rhombohedral NbLa₂KO₆ (space group #146)
functional: MACE-MPA-0 (machine-learned potential)
V/N: 16.8 Å3/atom

orthorhombic magnesium orthogermanate (space group #74)
functional: MACE-MPA-0 (machine-learned potential)
V/N: 10.7 Å3/atom
expt.: Mg2GeO4 (Fd-3m): volume 10.01 Å³/atom (diffraction)

Ti5Co6Ni (space group Immm), at 4.5 GPa
functional: r2SCAN
V/N: 12.0 Å3/atom

chalcopyrite cadmium germanium diarsenide
functional: PBEsol
V/N: 25.1 Å3/atom

monoclinic Al₅Ag₃ (space group #8), biaxially strained by +1% in the (001) plane
functional: r2SCAN
V/N: 16.5 Å3/atom

Mg4HgS5 (space group R-3m)
functional: PET-MAD-S 1.6 (machine-learned potential)
V/N: 18.4 Å3/atom

rhombohedral GaBPAs (space group #160)
functional: PET-OMAD-S (machine-learned potential)
V/N: 16.6 Å3/atom

tetragonal Ti₂Sr₂Sb₂OF₂ (space group #139)
functional: r2SCAN
V/N: 19.7 Å3/atom

tetragonal Co₂FeGe (space group #123), biaxially strained by +0.8% in the (001) plane
functional: PBEsol
V/N: 11.4 Å3/atom

orthorhombic Tl₃RbI₄ (space group #65)
functional: PBEsol
V/N: 42.7 Å3/atom

orthorhombic In₂NaI₃ (space group #71)
functional: LAK
V/N: 42.4 Å3/atom

rhombohedral Ga₅In₂N₆Sb (space group #160)
functional: PBEsol
V/N: 14.5 Å3/atom

monoclinic C₂H₅O₃Re (space group #14)
functional: HSE06+D3
V/N: 11.3 Å3/atom
expt.: volume 11.16 Å³/atom (150 K, diffraction)

Pt5Au (space group Cmmm)
functional: r2SCAN
V/N: 15.7 Å3/atom

rhombohedral CuAg₃Se₂ (space group #155)
functional: vdW-DF-C09
V/N: 20.9 Å3/atom

Ti2NbVSi4 (space group Pmmm)
functional: r2SCAN
V/N: 14.4 Å3/atom

orthorhombic Ru₂SrGeAs (space group #42), chemically ordered, Fmm2
functional: PBEsol
remark: doubtful: it relaxed to a cell whose proportions differ from the given one's by over 8%
V/N: 18.7 Å3/atom

tetragonal Cu₂SrGeSe₄ (space group #121)
functional: PBEsol
V/N: 22.9 Å3/atom

rhombohedral B₇N₃As₂Sb₂ (space group #160)
functional: r2SCAN
V/N: 11.7 Å3/atom

rhombohedral ordered Mg₀.₆Hg₀.₄S₀.₂Te₀.₈ (space group #160), uniaxial strain ∥ [11̄00]: +3%
functional: PET-OMat-S (machine-learned potential)
V/N: 33.4 Å3/atom

monoclinic VMoS₃Se (space group #6)
functional: rVV10
V/N: 18.7 Å3/atom

rhombohedral Bi₂CaHg₂Na₂ (space group #166)
functional: r2SCAN
V/N: 30.0 Å3/atom

tetragonal Zn₂GeVAs₄ (space group #121)
functional: PBEsol
remark: not the ground state
V/N: 22.1 Å3/atom

cubic Sc₄C₃ (space group #220)
functional: HSE06
V/N: 13.4 Å3/atom